First-principles data

With r²SCAN+rVV10, we obtain for cesium platinum iodide (CsPtI5) in C2/m a V/N of 38.8 Å³ per atom.
With an optimally tuned hybrid (PBE-based), we obtain for silver bismuth sulfide (AgBiS2) in Fd-3m a tuned SR EXX fraction of 19.1 % and a mean-square spread of the Wannier orbital chosen for optimal tuning of 3.59 Å².
With r²SCAN, we obtain for magnesium rhodium telluride (MgRhTe) in F-43m a net spin moment of 0.00 μB/atom.
Calculations on YbGaAl intermetallic in P6_3mc with r²SCAN yield a lowest principal value of ρ_e-ph at 300 K from the r2SCAN functional of 13.95 μΩ·cm, a resistivity anisotropy ρ_max/ρ_min (r2SCAN) of 2.89, an electrical resistivity due to phonon scattering at 77 K, calculated with Ziman's formula and the r2SCAN functional of 2.66 μΩ·cm, a temperature coefficient of the phonon-limited resistivity at 300 K in r2SCAN of 0.369 % per K, a Drude momentum relaxation time at T = 300 K calculated with r²SCAN of 61.4 fs and a r2SCAN plasma frequency of 2.11 eV.
With r²SCAN, we obtain for BaFeO2F in P4/mmm a net spin moment of 0.00 μB/atom.
Calculations on zirconium telluride (Zr3Te2) in I4/mmm with r²SCAN+D4 yield a formation energy from the elements of -0.85 eV/atom.
With r²SCAN, we obtain for inverse spinel magnesium gallate in Imma a net spin moment of 0.00 μB/atom.
With r²SCAN, averaged at 300 K, we obtain for calcium manganese phosphide (CaMn2P2) in P-3m1 a ⟨m_h*⟩ of 0.49 m_e.
With LDA, we obtain for molybdenum disulfide (MoS2) in P6_3/mmc a ρ of 5.21 g/cm^3. Measurements on it find a density of 5.06 g/cm³ (hexagonal, molybdenite, 288 K).
With r²SCAN+D4, we obtain for SbAsO4 in P21/m a V/N of 14.8 Å³ per atom. In the lab, it shows a volume of 14.65 Å³/atom (diffraction).
Calculations on sodium indium hydride (Na4In2H) in Cmmm with r²SCAN+rVV10 yield a V/N of 23.5 Å³ per atom.
Calculations on LuAu intermetallic in Cmcm with r²SCAN yield a V/N of 22.2 Å³ per atom. When LuAu (Pm-3m) is measured, the volume is 21.35 Å³/atom (diffraction).